| formula | symmetry | case | functional | remark | result | observed |
|---|---|---|---|---|---|---|
| VCo | Pm-3m, No. 221 | - | HSE06 hybrid DFT | - | volume 12.3 Å³ per atom | - |
| NbW3S6Se2 | P-6m2, No. 187 | - | DFT-LDA | - | density of states within about 0.4 eV of the Fermi level 0.232 states/eV per atom | - |
| Ti6Co5 | Cmmm, No. 65 | neutral native titanium interstitial, 33-atom cell | GGA-PBEsol | - | largest shift of a host atom 0.126 Å | - |
| Hf5Se4 | I4/m, No. 87 | - | r2SCAN meta-GGA | - | lattice constant a 10.43 Å; lattice constant c 3.504 Å | - |
| SnB2TiO6 | R-3 | neutral O vacancy, 40-atom cell, from the pure elements | mBEEF | doubtful: it includes the strain energy of another functional's geometry | defect formation energy 5.84 eV | - |
| ordered Sc0.125In0.125Al0.75N | P3m1, No. 156 | neutral vacant nitrogen site (site 6 of 8), 64-atom cell, from the pure elements | GGA-PBEsol | - | defect formation energy 5.09 eV | - |
| Ga2Al4AsSb5 | P3m1, No. 156 | substitutional silicon on the aluminum site (site 2 of 4), 1 in 16 | vdW-DF3-opt1 | - | calculated gap between filled and empty levels 0.000 eV | - |
| MgSnZn2O4(010) | Cm, No. 8 | 6.7 Å film | HSE06 hybrid DFT | - | ionization potential 5.15 eV | - |
| LaScAgGa | - | thin (110)-oriented layer, about 13 Å thick, with In for the outermost Ga | HSE06 hybrid DFT | - | density of states within about 0.2 eV of the Fermi level 0.550 states/eV per atom | - |
| ordered Ga0.5Al0.5P0.5As0.5 | Pmm2, No. 25 | neutral gallium antisite on the arsenic site, 32-atom cell | HSE06 hybrid DFT | doubtful | calculated widest gap near the Fermi level 0.580 eV; net spin moment of the cell 0.000 μB | - |
| orthorhombic iridium monosilicide(010) | - | 6.5 Å film | GGA-PBEsol | - | work function 4.87 eV | IrSi (Pnma): work function = 5.08 eV (photoemission in UHV) |
| Ba4Ca3MgGe4 | Pm, No. 6 | - | HSE06 hybrid DFT | - | energy of mixing from BaCaGe and BaMgGe in the Pnma structure 8.285 meV/atom | - |
| CsKCdSn | Amm2 | neutral K-on-Cs antisite, 32-atom cell | r2SCAN+D3(BJ)+SOC | - | calculated widest gap near the Fermi level 0.304 eV; calculated gap between filled and empty levels 0.304 eV | - |
| ordered Sn0.25Ge0.75O2 | P2/m, No. 10 | substitutional nitrogen on the oxygen site (site 3 of 4), 1 in 32 | GGA-PBEsol | - | substitution energy 4.25 eV | - |
| CoPt2Ni2Si4 | P3m1, No. 156 | - | BEEF-vdW | - | density of states within about 0.2 eV of the Fermi level 0.465 states/eV per atom | - |
| Sc4InGeC2(11-20) | P-6m2, No. 187 | 8.2 Å film | HSE06 hybrid DFT | doubtful | density of states within about 0.2 eV of the Fermi level 0.293 states/eV per atom | - |